Simulation summary

Pd (palladium) was studied in r²SCAN, where its volume equals 15.0 Å³ per atom. Measurements on it find a volume of 14.71 Å³/atom (diffraction).